Simulation summary

At the GGA-PBEsol level, MnTe (P6₃/mmc) (remark: not the ground state) shows an electronic density of states near the Fermi level (within about 0.2 eV) of 0.974 states/eV per atom, a spin polarization near the Fermi level of -33.29 % and a max. atomic spin moment ms of 3.519 μB. As measured, it has an ordered moment of 4.62 μB (for Mn, at 2 K, by neutron diffraction, on a single crystal).
At the r2SCAN+D3(BJ)-ATM level, Al₃AsP₂ (Imm2) (on the lattice of Ga3P2As) shows a lowest ω_opt(Γ) (< 0 if imaginary) of 116.9 cm-1, a mean clamped-ion dielectric constant of 7.583 and an orientationally averaged refractive index in the long-wavelength limit of 2.754.
At the PBE+D3 level, GeN₂Zn (R3m) shows a heat of formation of -0.11 eV/atom.
According to LDA, ordered In₀.₅Ga₀.₅P (P3m1) has a cell volume per atom of 22.3 Å³ per atom.
At the LDA level, Ni (Fm3̄m) (started as Fmmm) shows a cell volume per atom of 10.1 Å³ per atom. In the lab, it shows a volume of 10.94 Å³/atom (293 K, diffraction).
At the GGA-PBEsol level, Si₂Sn (P6/mmm) shows an electronic density of states near the Fermi level (within about 0.2 eV) of 0.549 states/eV per atom, a mean Fermi speed of 10.99 10⁵ m/s and an E − E(Cm) of 214.6 meV atom⁻¹.
According to GGA-PBEsol, EuGaAl3 (I-4m2) (-2% biaxial strain in the (001) plane) has a cell volume per atom of 19.8 Å³ per atom.
According to GGA-PBEsol, LaAgO3 (R-3c) (started as R3c) has a cell volume per atom of 13.3 Å³ per atom.
At the LDA level, TeSe (P3221) (+0.8% biaxial strain in the (0001) plane) shows a cell volume per atom of 27.7 Å³ per atom.
At the MEAM (force field) level, FePt₃ (P4/mmm) (-0.8% uniaxial strain along [001]) shows an E_strained − E_unstrained of 0.378 meV atom⁻¹ and a tension-positive uniaxial stress of -1.049 GPa.
At the GGA-PBEsol level, NiS (P6₃/mmc) (on the lattice of NiSe) shows a magnetic moment of 0.00 μ_B/atom.
At the GGA-PBE level, marcasite-type RuSb₂ shows a lowest ω_opt(Γ) (< 0 if imaginary) of 86.43 cm-1.
At the LAK level, Br₂OSr₂ (Cmmm) (remark: doubtful: it includes the strain energy of another functional's geometry) shows a heat of formation of -2.59 eV/atom.
At the GGA-PBEsol level, orthorhombic Ba₂O₄Si (-0.75% biaxial strain in the (010) plane) shows an electron effective mass m* of 0.56 m0.
According to r2SCAN+D4, B₂H₈Mg (P4₂nm) (+0.5% biaxial strain in the (100) plane) has an electron effective mass m* of 0.60 m0.
According to LDA, ordered GaSe₀.₇₅S₀.₂₅ (P3m1) (-1.5% biaxial strain in the (0001) plane) has a calculated electronic band gap of 1.10 eV.
According to RPBE+D3, wurtzite GaN (+3% biaxial strain in the (0001) plane) has an E_strained − E_unstrained of 24.28 meV atom⁻¹ and a half-trace of the in-plane stress tensor (compression negative) of 10.53 GPa.
At the PET-MAD-S 1.6 (machine-learned potential) level, GePb₉Sn₆ (R3m) shows a cell volume per atom of 38.0 Å³ per atom.
According to GGA-PBE, Cd₄Pb₃Sr₄Te₃ (Cm) (-1.5% biaxial strain in the (001) plane) has a cell volume per atom of 33.6 Å³ per atom.
According to GGA-PBE, Mn₃Tb₂Zn₉ (Cmcm) has a length of lattice vector a of 13.00 Å, a lattice constant b of 7.872 Å and a c-axis length of 9.285 Å.
At the SevenNet-l3i5 (machine-learned potential) level, WMoSi2C4 (P3m1) (P3m1 order with 30% unlike pairs) shows a heat of formation of 0.18 eV/atom.
According to BLYP, ordered TiTa₀.₅Nb₀.₅SiGe (Pmm2) (+2% biaxial strain in the (010) plane) (remark: doubtful: it includes the strain energy of another functional's geometry) has an E_strained − E_unstrained of 0.289 meV atom⁻¹.
At the GGA-PBEsol level, C₅Si (P3m1) (+1.5% biaxial strain in the (0001) plane, other dimensions held) (remark: without LO-TO splitting) shows a highest-frequency Γ mode without LO–TO splitting of 1220 cm-1.
According to GGA-PBEsol, K₃Nb₂O₉Ta (P4mm) (+4.5% shear strain between [110] and [001]) (remark: doubtful: the cells may differ in a second way, such as a distortion that only some of them made, so their differences needn't come from the stated change) has an electron effective mass m* of 0.54 m0.